{"compound": "AuNiSnBi", "space_group": "P3m1, no. 156", "method": "MACE-MPA-0 (machine-learned potential)", "lowest optical phonon at the zone centre (negative if imaginary) [cm⁻¹]": 74.51}
{"compound": "orthorhombic barium iodide", "space_group": "Pnma, no. 62", "system": "under biaxial strain of +3% in the (001) plane", "method": "GGA-PBE", "volume [Å³/atom]": 46.0, "measured": "unstrained BaI2 (Pnma): volume = 42.18 Å³/atom (diffraction)"}
{"compound": "LaYAlScO6", "space_group": "R3, no. 146", "method": "GGA-PBE", "electron effective mass [m_e]": 0.62}
{"compound": "trigonal BaSi2", "space_group": "P-3m1", "method": "PET-MAD-S 1.6 (machine-learned potential)", "lowest optical phonon at the zone centre (negative if imaginary) [cm⁻¹]": 136.1}
{"compound": "VSe2", "system": "sheet", "method": "GGA-PBEsol", "magnetic moment [μB/atom]": 0.33}
{"compound": "WRu", "space_group": "P-6m2, no. 187", "method": "vdW-DF-C09", "volume [Å³/atom]": 14.7}
{"compound": "Ru2PtAg", "space_group": "P3m1, no. 156", "system": "under 12 GPa", "method": "AM05", "density of states within about 0.4 eV of the Fermi level [states/eV per atom]": 0.667}
{"compound": "NbTiSiGe", "space_group": "Pm", "method": "LDA", "mean distance from the Nb site to its 7 nearest neighbours [Å]": 2.640}
{"compound": "PbLaScO4", "space_group": "I4mm", "method": "GGA-PBEsol", "hole mass (harmonic mean over directions) [m_e]": 0.845}
{"compound": "CaMn5Ir2", "space_group": "Amm2, no. 38", "method": "LAK", "computed band gap [eV]": 0.00}
{"compound": "MnFePd6", "space_group": "P4/mmm, no. 123", "method": "PET-OMat-S (machine-learned potential)", "volume [Å³/atom]": 14.9}
{"compound": "ScTaCl8", "space_group": "P2", "method": "PBE+D3(BJ)", "computed band gap [eV]": 2.01}
{"compound": "ordered Si1.5Ge1.5N4", "space_group": "Pm, no. 6", "system": "under biaxial strain of +1.2% in the (001) plane", "method": "PET-OMat-S (machine-learned potential)", "energy relative to the unstrained cell [meV/atom]": 3.784, "mean in-plane stress, positive in tension [GPa]": 4.365}
{"compound": "TaNbS5", "space_group": "I4mm", "method": "GGA-PBEsol", "volume [Å³/atom]": 33.6}
{"compound": "ordered Sc0.5In0.5N", "space_group": "C2/m, no. 12", "system": "(001) plane strained biaxially by -2.25%, remaining dimensions unchanged", "method": "PET-MAD-S 1.6 (machine-learned potential)", "lowest optical phonon at the zone centre (negative if imaginary) [cm⁻¹]": 146.8}
{"compound": "magnesium orthotitanate (Mg2TiO4)", "space_group": "Fd-3m, no. 227", "system": "in the Mg2SiO4 lattice", "method": "PBEsol+D3(BJ)", "remark": "without LO-TO splitting", "highest zone-center phonon [cm-1]": 878, "measured": "unstrained Mg2TiO4 (alloy, Fd-3m): highest zone-centre phonon = 728 cm⁻¹ (Raman spectroscopy)"}